1. CoNiCu2 [Imm2], +3% uniaxial strain along [001], other dimensions held: GGA-PBEsol (remark: doubtful) ΔE vs. the undeformed cell 8.525 meV per atom
2. WSnSi [Cm]: GGA-PBEsol heat of formation 0.07 eV/atom
3. Pb2F3Cl [R3m]: GW (G0W0@PBEsol) computed minimum direct band gap 5.756 eV
4. In2GaAl3As6 [Cm], -1% biaxial strain in the (010) plane: GGA-PBE harmonic average of the effective mass of holes over crystal directions 0.119 mₑ, ΔE vs. the undeformed cell 2.056 meV per atom, average in-plane normal stress (+ tensile, − compressive) -1.279 GPa
5. bismuth-IV, -0.75% biaxial strain in the (100) plane: GGA-PBEsol average DOS within approximately ±0.2 eV of the Fermi level 0.530 states/eV per atom, average in-plane normal stress (+ tensile, − compressive) -0.649 GPa
6. MgCd2ZnS4 [P3m1], -0.8% uniaxial strain along [11-20]: GGA-PBEsol V/N 22.7 A^3/atom
7. Al6As5Sb [P3m1], +1% biaxial strain in the (0001) plane: HSE06@PBE computed minimum direct band gap 1.290 eV
8. Y2TaNbO8 [C2], +0.75% uniaxial strain along [001]: HSE computed minimum direct band gap 5.494 eV
9. Hf3Ti4N7 [R-3m]: PET-MAD-S 1.6 (machine-learned potential) VRH shear modulus G 144.6 GPa, E_VRH 362.6 GPa, single-crystal elastic constant C11 423.1 GPa, single-crystal elastic constant C12 135.1 GPa, single-crystal elastic constant C13 174.2 GPa, single-crystal elastic constant C33 391.3 GPa
10. Ge2Ga2Te5 [P-3m1], +0.8% biaxial strain in the (0001) plane: rev-vdW-DF2 out-of-plane strain normal to (0001) -0.954 %
11. KFe2As2 [I4/mmm]: GGA-PBE net magnetic moment μ 0.32 Bohr magnetons per atom
12. ordered In0.5Ga0.5Se [P63mc]: PET-OMAD-S+D3(BJ) (machine-learned potential) VRH shear modulus G 16.23 GPa, E_VRH 42.20 GPa, single-crystal elastic constant C11 75.76 GPa, single-crystal elastic constant C12 26.93 GPa, single-crystal elastic constant C13 15.13 GPa, single-crystal elastic constant C33 57.17 GPa
13. TaNbO5 [Pm], -1.5% uniaxial strain along [001]: GGA-PBE lattice constant a 3.881 Å, lattice parameter b 3.878 Å, c-axis lattice parameter 6.738 Å, density ρ 5.977 g/cm^3, mean nearest-neighbour distance 1.930 Å, shortest center-to-vertex distance in the O coordination polyhedron 1.872 Å
14. Mg3GaAlO6 [R3m], +0.5% uniaxial strain along [0001]: r²SCAN ΔE vs. the undeformed cell 0.193 meV per atom, σ (uniaxial, tension positive) 1.139 GPa
15. CoSi (cobalt monosilicide) [P213], on the lattice of RhSi: PET-OMat-S (machine-learned potential) compression modulus 36 GPa; vs lab value: unstrained CoSi (P213): bulk modulus 207 GPa
16. ordered Sn0.4Ge0.2Si0.4 [Imm2]: r²SCAN average DOS within approximately ±0.2 eV of the Fermi level 0.037 states/eV per atom